Calculated properties

* CsGdZnTe3 in Cmcm, No. 63: r2SCANh heat of formation -1.35 eV/atom
* empressite (AgTe): optB86b-vdW heat of formation -0.01 eV/atom
* GdVO4 in I41/amd: vdW-DF2 compression modulus 117 GPa; vs experimental value: bulk modulus 114.6 GPa (powder, ultrasonic measurements)
* holmium orthoferrite in Pnma, No. 62: DFT (PBEsol) length of lattice vector a 5.592 Å, cell length b 7.483 Å, lattice parameter c 5.178 Å; vs experimental value: a = 5.591, b = 7.602, c = 5.278 Å (diffraction, on the paper's own axes)
* Co2FeSi in Fm-3m, No. 225: rVV10 length of lattice vector a 5.643 Å; vs experimental value: a = 5.64 Å (bulk)
* Ba6Al4(B6O13)(B6O14)(BO3)2 in P-1, No. 2, at the r2SCAN geometry: PBE0 calculated smallest direct band-gap energy E_g,dir 7.04 eV
* Ta4AlC3 in P6_3/mmc, No. 194: r2SCAN+D4 orientation-averaged shear modulus G 161 GPa, polycrystalline elastic modulus E 398 GPa, polycrystalline Poisson's ratio ν 0.236, elastic stiffness coefficient c11 466 GPa, elastic stiffness coefficient c12 161 GPa, elastic stiffness coefficient c13 154 GPa; vs experimental value: shear modulus 132 GPa, Young's modulus 324 GPa, Poisson's ratio 0.23 (β)
* calcite-type gallium borate: AM05 length of lattice vector a 4.589 Å, lattice parameter c 14.232 Å; vs experimental value: a = 4.566, c = 14.176 Å (100 K, diffraction)
* Mn3Al2Si3O12 in Ia-3d, No. 230: PBE0 calculated band-gap energy 6.14 eV
* cadmium thiogallate (CdGa2S4): BEEF-vdW cell volume per atom 23.9 Å³/atom; vs experimental value: volume 22.37 Å³/atom (diffraction)
* cubic perovskite cesium calcium chloride in Pm-3m, No. 221: DFT (PBEsol) length of lattice vector a 5.351 Å; vs experimental value: a = 5.396 Å (perovskite)
* sodium trititanate in P2_1/m, No. 11: r2SCAN+D3 calculated smallest direct band-gap energy E_g,dir 3.61 eV; vs experimental value: optical gap 3.7 eV (pristine, undoped, UV-vis diffuse reflectance)
* CaCuP2O7 in P21/c: r2SCAN+rVV10 calculated smallest direct band-gap energy E_g,dir 1.56 eV
* BaLa2ZnO5 in I4/mcm: PBE+D3 ε_∞ 4.83
* Heusler Pd2ZrSn: PET-OMat (a learned potential that was trained on PBE), at its own relaxed structure and not DFT's cell volume per atom 18.2 Å³/atom
* Na2Ti6O13 in C2/m: r2SCAN meta-GGA length of lattice vector a 15.103 Å, cell length b 3.727 Å, lattice parameter c 9.204 Å, beta 98.97 °
* KYbSiS4 in P2_1, No. 4: rev-vdW-DF2 cell volume per atom 24.0 Å³/atom; vs experimental value: volume 24.10 Å³/atom (298 K, diffraction)
* zinc arsenide in P4_2/nmc, No. 137, at the r2SCAN geometry: TASK calculated band-gap energy 0.63 eV; vs experimental value: Zn3As2 (α): band gap 0.93 eV (298 K)
* SrAuSi3 in I4mm, No. 107: optB86b-vdW heat of formation -0.40 eV/atom
* CsDyZnTe3 in Cmcm, No. 63: revPBE+D3 length of lattice vector a 4.327 Å, cell length b 16.706 Å, lattice parameter c 11.494 Å; vs experimental value: a = 4.384, b = 16.709, c = 11.619 Å (153 K, diffraction, on the paper's own axes)
* B1 tantalum carbide: BEEF-vdW heat of formation -0.57 eV/atom; vs experimental value: formation enthalpy -34.2 kcal/mol, or -0.742 eV/atom (NaCl type, 298 K)
* bismuth selenoiodide in Pnma, No. 62: HSE06+D3 heat of formation -0.47 eV/atom; vs experimental value: formation enthalpy -102.4 kJ/mol (powder, 298 K, EMF with an ionic-liquid electrolyte)
* lithium metasilicate in Cmc2_1, No. 36: HSE06 hybrid DFT cell volume per atom 9.8 Å³/atom; vs experimental value: volume 9.83 Å³/atom (298 K, diffraction)
* rutile CrO2 in P42/mnm: revTPSS magnetic moment per atom 0.67 μB per atom; vs experimental value: saturation moment per atom 0.67 μB (rutile, magnetization)
* tetragonal tungsten disilicide: DFT-LDA elastic stiffness coefficient c33 577 GPa, elastic stiffness coefficient c44 215 GPa, elastic stiffness coefficient c66 217 GPa; vs experimental value: C33 552.3 GPa, C44 211.6 GPa, C66 217.5 GPa
* LiCrGe2O6 pyroxene: DFT-LDA (remark: in its own antiferromagnetic order) magnetic moment per atom 0.00 μB per atom
* ThSi2-type BaGe2 in I41/amd: HSE06+D3 length of lattice vector a 4.700 Å, lattice parameter c 14.405 Å; vs experimental value: a = 4.755, c = 14.73 Å (alpha-ThSi2 type, high-pressure phase, X-ray diffraction)
* B1 holmium nitride: BLYP heat of formation -1.73 eV/atom; vs experimental value: formation enthalpy -356 kJ/mol (rock salt)
* Heusler Co2FeGe: DFT (PBE) magnetic moment per atom 1.42 μB per atom; vs experimental value: saturation moment per atom 1.385 μB (full-Heusler)
* potassium metaborate in R-3c, No. 167: vdW-DF3-opt2 length of lattice vector a 12.760 Å, lattice parameter c 7.106 Å; vs experimental value: a = 12.77, c = 7.35 Å
* A15 Cr3Ir: DFT-LDA longitudinal acoustic velocity (v_L) 6.27 km s⁻¹, v_T 3.12 km s⁻¹, T_D 456 K; vs experimental value: Debye temperature 449 K (calorimetric, specific heat)
* Cs2W3O9(TeO3) in P6_3, No. 173: DFT-LDA calculated smallest direct band-gap energy E_g,dir 2.74 eV